Calculated properties

the (110) chalcopyrite CdGeAs₂ surface (12.6 Å thick film) was studied in DFT-PBEsol, where its CBM depth below vacuum equals 4.41 eV.

Within DFT-PBEsol, PbSiGeSn in Pmm2, no. 25 is found to have an average volume per atom of 29.0 Å^3/atom.

the (010) CdZnO₂ surface in Pmc2₁, no. 26 (6.1 Å thick film) was studied in HSE06@PBE, where its ionisation energy equals 7.21 eV.

Within DFT-r2SCAN, a neutral La monovacancy in LaSbTe in P4/nmm, no. 129 (supercell of 24 atoms) (remark: doubtful) is found to have a D(E) averaged from about 0.4 eV below to about 0.4 eV above EF of 0.498 states/eV per atom.

Within DFT-PBE, a substitutional Fe impurity at the Ni site in NiO in R3̄m, no. 166 (substitution level 1/14) (remark: doubtful: the moment doesn't fit the electron count, so bands are partly filled on this k-mesh) is found to have a theoretical max. energy gap near EF of 0.772 eV and a theoretical energy of the lowest unoccupied state relative to the highest occupied state of 0.000 eV. Measurements on undoped NiO (R-3m) find a band gap of 4.0 eV (powder, O K-edge x-ray emission and absorption).

Within B3LYP, CsCuO₂ in Cmcm, no. 63 is found to have a theoretical energy of the lowest unoccupied state relative to the highest occupied state of 3.170 eV.

Within DFT-PBE, Co₃Cu₂ in Immm, no. 71 is found to have a D(E) averaged from about 0.2 eV below to about 0.2 eV above EF of 0.985 states/eV per atom, a degree of spin polarisation around EF of -67.15 % and a maximum atom-resolved spin moment of 1.591 Bohr magnetons.

ZrTiO₄ in Pmma, no. 51 was studied in rigid-ion Morse (force field), where its average volume per atom equals 13.0 Å^3/atom.

Within DFT-PBE, a neutral Zr-on-Hf antisite in Hf3ZrN4 in Pm-3m (32-atom cell) is found to have a mean outward NN displacement Δr around the defect of 0.037 angstrom and a maximum host-atom displacement of 0.037 angstrom.

The (001) surface of rock-salt PbTe in Fm-3m (9.8 Å film) was studied in RPBE (remark: doubtful: it includes the strain energy of another functional's geometry), where its surface energy equals 0.12 J/m^2.

CsCl-type SiRu in Pm-3m was studied in DFT-PBEsol, where its D(E) averaged from about 0.4 eV below to about 0.4 eV above EF equals 0.154 states/eV per atom.

A substitutional N impurity at the C site in Si₃C₂Ge in Imm2, no. 44 (10% N doping) was studied in DFT-PBE, where its D(E) averaged from about 0.4 eV below to about 0.4 eV above EF equals 0.100 states/eV per atom.

The (001) surface of rock-salt ScBi in Fm-3m (8.9 Å film) was studied in DFT-PBEsol, where its surface energy equals 0.60 J/m^2.

The (100) surface of HfO2 in P42/nmc (8.9 Å film) was studied in DFT-r2SCAN (remark: doubtful: it includes the strain energy of another functional's geometry), where its surface energy equals 1.76 J/m^2.

Within DFT-r2SCAN, AlB₃N₂P₂ in Imm2, no. 44 is found to have an average volume per atom of 13.8 Å^3/atom.

the (110) Fe₂CoPd surface in P4/mmm, no. 123 (3.9 Å thick film) was studied in DFT (LDA), where its E_vac − EF equals 4.81 eV.